* tetragonal ordered GaP<sub>0.5</sub>As<sub>0.5</sub> (space group P-4m2), in the In<sub>2</sub>PAs lattice: DFT (PBEsol) (remark: without LO-TO splitting) highest Γ-point phonon frequency 247 1/cm
* SiO2 (space group P6222): CHGNet 0.3.0 (machine-learned potential) (remark: without LO-TO splitting) highest Γ-point phonon frequency 1136 1/cm [experiment: SiO2 (rutile (stishovite), P42/mnm): highest zone-centre phonon = 967 cm⁻¹ (Raman scattering)]
* orthorhombic CdSSeZn (space group Pmc2<sub>1</sub>), [010] axis strained by +2.4%, remaining dimensions unchanged: DFT (PBEsol) (remark: without LO-TO splitting) highest Γ-point phonon frequency 273 1/cm
* orthorhombic Cd<sub>2</sub>Mg<sub>2</sub>Se<sub>3</sub>Te (space group Pmm2): DFT (PBE) (remark: without LO-TO splitting) highest Γ-point phonon frequency 274 1/cm
* hexagonal Mo<sub>2</sub>S<sub>8</sub>TaW (space group P-6m2): GFN1-xTB (tight binding) (remark: without LO-TO splitting) highest Γ-point phonon frequency 441 1/cm
* hexagonal B<sub>5</sub>N<sub>6</sub>Sc (space group P-62m): PET-OMAD-S+D3(BJ) (machine-learned potential) (remark: without LO-TO splitting) highest Γ-point phonon frequency 1585 1/cm
* CdMgSn2O6 (space group R3): MACE-MPA-0 (machine-learned potential) (remark: without LO-TO splitting) highest Γ-point phonon frequency 601 1/cm
* Mn3Fe3O8 (space group R-3m): MACE-MPA-0 (machine-learned potential) (remark: not the ground state; without LO-TO splitting) highest Γ-point phonon frequency 555 1/cm
* trigonal Al<sub>2</sub>GaIn<sub>3</sub>Sb<sub>6</sub> (space group P3m1): PET-OMAD-S (machine-learned potential) (remark: without LO-TO splitting) highest Γ-point phonon frequency 315 1/cm
* tetragonal AsB<sub>2</sub>Sb (space group P-4m2), under biaxial strain of +2% in the (001) plane, other dimensions fixed: DFT (PBE) (remark: without LO-TO splitting) highest Γ-point phonon frequency 628 1/cm
* orthorhombic SiTa (space group Cmmm): DFT (PBEsol) (remark: without LO-TO splitting) highest Γ-point phonon frequency 397 1/cm
* tetragonal Hg<sub>5</sub>S<sub>2</sub>Se<sub>2</sub>Te (space group I-4m2): Stillinger-Weber (force field) (remark: without LO-TO splitting) highest Γ-point phonon frequency 339 1/cm